Simulation summary

Compound & Symmetry & Case & Functional & Remark & Result & measured \\
\hline
Sc₂AlN₃ & I4/mmm & - & PET-MAD-S 1.6 (machine-learned potential) & - & elastic constant C44 197.7 GPa; Poisson's ratio (Hill average) 0.163; longitudinal speed of sound in a polycrystal 10.14 km/s; transverse speed of sound in a polycrystal 6.437 km/s; elastic Debye temperature 965.6 K & - \\
NiCoMn₂ & P2/m & ε_biax = +2.4% in the (001) plane & DFT-PBEsol & - & volume 11 Å³/atom & - \\
Co₂TaZr₂Si₃ & Cmc2₁ & ε_biax = -1.6% in the (001) plane & DFT-PBEsol & - & density of states within about 0.4 eV of the Fermi level 0.644 states/eV per atom; energy relative to the unstrained cell 9.286 meV/atom; mean in-plane stress, positive in tension -6.550 GPa & - \\
V₃HfO₈ & Pm & - & SevenNet-l3i5 (machine-learned potential) & - & bulk modulus 48 GPa & - \\
ReTe₂ & Pa-3 & ε_biax = -1.6% in the (110) plane & DFT-PBE & - & density of states within about 0.4 eV of the Fermi level 0.933 states/eV per atom; spin polarisation near the Fermi level -28.44 %; largest spin moment on one atom 0.467 μB; energy relative to the unstrained cell 8.404 meV/atom; mean in-plane stress, positive in tension -3.593 GPa & - \\
Sc2InGaSe6 & R3 & - & MACE-MPA-0 (machine-learned potential) & without LO-TO splitting & highest zone-center phonon frequency 219 cm-1 & - \\
Co₃PdGeSi₃ & R3 & ε_biax = +2% in the (0001) plane & DFT-PBE & - & lattice constant a 6.578 Å; lattice constant c 7.968 Å; density 7.344 g/cm³; mean distance to the nearest neighbour 2.360 Å; shortest distance from Pd to its first shell of neighbours 2.481 Å; longest distance from Pd to its first shell of neighbours 2.886 Å & - \\
ReWSe₄ & Cm & ε_biax = +0.8% in the (100) plane & PBE+D3(BJ) & - & density of states within about 0.2 eV of the Fermi level 0.400 states/eV per atom; energy relative to the unstrained cell 1.386 meV/atom; mean in-plane stress, positive in tension 1.322 GPa & - \\
CuAl & P-6m2 & +1% [1-100] uniaxial strain & DFT-PBE & - & mean transverse strain -0.329 % & - \\
SnSrZr2O6 & P4/mmm & - & DFT-PBEsol & - & computed band gap 2.9 eV & - \\
YSc2InN4 & R-3m & - & hybrid DFT (HSE06) & - & computed band gap 1.7 eV & - \\
ordered Ga₀.₅Al₀.₅Sb & R3m & - & PET-MAD-S 1.6+D3(BJ) (machine-learned potential) & without LO-TO splitting & highest zone-center phonon frequency 324 cm-1 & - \\
NiIrSi₄ & R-3m & pressurized to 2 GPa & RPBE & - & density of states within about 0.2 eV of the Fermi level 0.212 states/eV per atom & - \\
Ta₃Hf₃BC₅ & Cm & ε_biax = -1.6% in the (001) plane & DFT (r2SCAN) & - & density of states within about 0.4 eV of the Fermi level 0.244 states/eV per atom & - \\
orthorhombic ZnGeN2 & Pna21 & - & PBE+D3 & - & computed band gap 1.8 eV & band gap = 3.3 eV (orthorhombic, direct) \\
Ta2NbWO8 & Imm2 & +0.8% biaxial strain in the (001) plane & DFT (r2SCAN) & - & density of states within about 0.4 eV of the Fermi level 0.367 states/eV per atom & - \\
rutile HfO₂ & P4₂/mnm & ε_biax = -1% in the (001) plane & PET-MAD-S 1.6+D3(BJ) (machine-learned potential) & - & energy relative to the unstrained cell 2.963 meV/atom; mean in-plane stress, positive in tension -3.871 GPa & - \\
elpasolite YLiCs₂Cl₆ & - & - & HSE06@PBE & - & computed smallest direct gap 6.536 eV & band gap = 7.5 eV (estimate from optical spectroscopy) \\
In₃PAsSb & P3m1 & - & PET-OMAD-S (machine-learned potential) & - & volume 29 Å³/atom & - \\
ZnBe₃O₄ & Amm2 & - & SevenNet-0 (machine-learned potential) & without LO-TO splitting & highest zone-center phonon frequency 865 cm-1 & - \\
wurtzite SiC & - & - & GW (G₀W₀@PBE) & - & computed band gap 3.1 eV & band gap = 3.2 eV (2H) \\
Ta₄HfC₅ & Immm & +0.5% [001] uniaxial strain & DFT (r2SCAN) & - & longest distance from C to its first shell of neighbours 2.279 Å; mean transverse strain -0.116 % & - \\
cubic perovskite ZrPbO₃ & - & - & SevenNet-l3i5 (machine-learned potential) & - & energy relative to the Amm2 structure 50.18 meV/atom & - \\
ordered ZnS₀.₅Se₀.₅ & P3m1 & - & rSCAN & - & computed smallest direct gap 2.107 eV & - \\
dolomite-type SrB₂SnO₆ & R-3 & - & DFT-PBE & - & density 4.357 g/cm³; mean distance to the nearest neighbour 1.575 Å; lattice constant a 5.000 Å; lattice constant c 17.11 Å; mean distance from the Sr site to its 6 nearest neighbours 2.561 Å & a = 4.941, c = 16.768 Å (diffraction) \\
WC-type TaC & P-6m2 & - & DFT-PBE & - & density of states within about 0.2 eV of the Fermi level 0.807 states/eV per atom; mean Fermi velocity 3.744 10⁵ m/s & - \\
TiNbAlC & P-6m2 & - & DFT-PBEsol & - & formation energy -0.7 eV/atom & - \\
NiPtCoRu & Pmmm & lattice parameters set to FeCoPtNi values & WC & - & density of states within about 0.2 eV of the Fermi level 1.560 states/eV per atom; mean Fermi velocity 2.833 10⁵ m/s; spin polarisation near the Fermi level -12.75 %; largest spin moment on one atom 1.109 μB & - \\
ZnSe & - & 2D form & hybrid DFT (HSE06) & - & computed smallest direct gap 2.164 eV & - \\
TiV2NbO8 & Pmmm & - & SCAN & - & computed band gap 0.0 eV & - \\
MgZr4O8 & R-3m & - & MACE-MPA-0 (machine-learned potential) & - & bulk modulus 104 GPa & - \\
Ni₂Co₂WSi₇ & R3m & (0001) plane strained biaxially by +1%, remaining dimensions unchanged & GFN1-xTB (tight binding) & doubtful: it relaxed to a cell whose proportions differ from the given one's by over 8% & energy relative to the unstrained cell 1.998 meV/atom; mean in-plane stress, positive in tension 1.902 GPa & - \\